How well do first-principles methods describe 3R-ZrCl2 (R3m)?

Lattice constant a. In the lab it is 3.38 Å (3-layer polytype) and 3.382 Å (3-layer polytype, single crystal, single-crystal X-ray diffraction). Calculations give 3.398 Å with SCAN, 3.38 Å with optB86b-vdW, 3.405 Å with r2SCAN, 3.402 Å with optB88-vdW, 3.399 Å with r2SCAN-L, 3.355 Å with HSEsol, 3.335 Å with LDA, 3.387 Å with HSE06, 3.378 Å with vdW-DF3-opt2, 3.362 Å with PBEsol, 3.385 Å with r2SCAN0, 3.386 Å with PBE0, 3.413 Å with PBE and 3.429 Å with rVV10.

Volume. Measurements give 21.33 Å³/atom (diffraction). Calculations give 22.56 Å³/atom with r2SCAN, 21.15 Å³/atom with PBE+D3, 24.64 Å³/atom with HSE06, 21.86 Å³/atom with r2SCAN+D4, 21.42 Å³/atom with r2SCAN+rVV10, 20.35 Å³/atom with HSE06+D3, 25.05 Å³/atom with MACE-MPA-0 (a learned potential that was trained on PBE), at its own relaxed structure and not DFT's, 22.34 Å³/atom with r2SCAN-L, 22.49 Å³/atom with LAK, 22.45 Å³/atom with PBEsol, 21.1 Å³/atom with vdW-DF3-opt2, 25.26 Å³/atom with PBE, 20.2 Å³/atom with LDA and 24.62 Å³/atom with PBE0.

Lattice constant c. Experiment gives 19.378 Å (3-layer polytype, single crystal, single-crystal X-ray diffraction) and 19.38 Å (diffraction). Calculations give 19.36 Å with rev-vdW-DF2, 18.9 Å with revPBE+D3, 22.31 Å with PBE0, 19.33 Å with rVV10, 22.33 Å with HSE06, 19.88 Å with vdW-DF2, 22.53 Å with PBE, 18.88 Å with LDA, 20.4 Å with BEEF-vdW, 20.93 Å with MS2, 19.38 Å with r2SCAN+rVV10, 20.24 Å with r2SCANh, 20.22 Å with r2SCAN and 20.64 Å with PBEsol.